Calculated properties

Pt, nonmagnetic calculation by DFT-r2SCAN → formation energy from the elements 0.00 eV atom⁻¹
K3Cu3SeS2 (Cmcm) by DFT-HSE06 → calculated direct gap E_g^dir 1.63 eV
CsCo2Sb2 (I4/mmm), nonmagnetic calculation by r2SCAN+rVV10 → mass density 6.55 g/cm^3, cohesive energy E_c 3.36 eV atom⁻¹, electronic DOS g(E_F) 0.343 per eV per atom
Cs2LaGaS4 (C2) by DFT-HSE06 → magnetic moment 0.00 μ_B/atom
Rh2GeSb (100) surface (P21/c) by RPBE → H adsorption energy (RPBE) -0.07 eV, E_ads of CH3 (RPBE) 0.89 eV, H adsorption energy minus CH3 adsorption energy (RPBE) -0.96 eV
Sb2Te5O16F8 (P-1) by HSE06+D3 → atomic volume 12.0 Å^3/atom
LaPdP (P63/mmc) by DFT-r2SCAN → formation energy from the elements -1.44 eV atom⁻¹
LiSnOBr (001) surface (P21/m) by rev-vdW-DF2 → valence band maximum below the vacuum level 5.97 eV
20-µm-thick zinc-blende BP drift layer with a doping concentration of 2×10¹⁵ cm⁻³ by VASP (PBE) (remark: an upper limit) → log10(J_tunnel) at V_BR -20 A/cm²
Mg2ScAlO5 (P63/mmc) by G₀W₀@r2SCAN, before the exciton → calculated QP gap E_g (G₀W₀, no e–h interaction) 6.49 eV
KAlSbH (Pmn21) by r2SCAN+rVV10 → atomic volume 25.5 Å^3/atom
ZrAs (Fm-3m) by DFT-PBE → mass density 6.75 g/cm^3, E_compound − E_competing phases 68 meV atom⁻¹, cohesive energy E_c 5.68 eV atom⁻¹, electronic DOS g(E_F) 0.53 per eV per atom
KAu5 (P6/mmm) by DFT-PBE → atomic volume 22.1 Å^3/atom [lab value: volume = 20.75 Å³/atom (diffraction)]
CsCuSc2O4 (P-6m2) by r2SCAN+rVV10 → atomic volume 14.3 Å^3/atom
SrMg2Bi2 (P-3m1) by r2SCAN+rVV10 → magnetic moment 0.00 μ_B/atom
Ni3S4 (Fd-3m) by DFT-PBE → formation energy from the elements -0.39 eV atom⁻¹ [lab value: formation enthalpy = -301.2 kJ/mol (298 K)]
Li4PtIn (P6/mmm) by DFT-r2SCAN → formation energy from the elements -0.46 eV atom⁻¹
Ti2W4Al2C5 (P-6m2) by DFT-r2SCAN → mass density 10.26 g/cm^3, cohesive energy E_c 7.08 eV atom⁻¹, electronic DOS g(E_F) 0.161 per eV per atom
CuPtSbS2 (Cmc21) by DFT-r2SCAN → magnetic moment 0.00 μ_B/atom
BaZnO2 (Pnma) by DFT-r2SCAN → formation energy from the elements -2.21 eV atom⁻¹
ordered Ni2Ge0.5Si0.5 (P-62m), carbon interstitial defect by DFT-r2SCAN → binding energy of a single interstitial C atom -2.43 eV, lattice volume expansion due to a single carbon interstitial 9.4 Å^3, ΔM_tot of the cell on adding one C atom 0.00 μB
ScAu2In (Fm-3m) by r2SCAN+rVV10 → magnetic moment 0.00 μ_B/atom
β-CaB4O7 by DFT-r2SCAN → rigidity modulus 124 GPa, Young's modulus 289 GPa
Sr2ZnGe2OSe6 (P-421m) by DFT-r2SCAN → atomic volume 26.1 Å^3/atom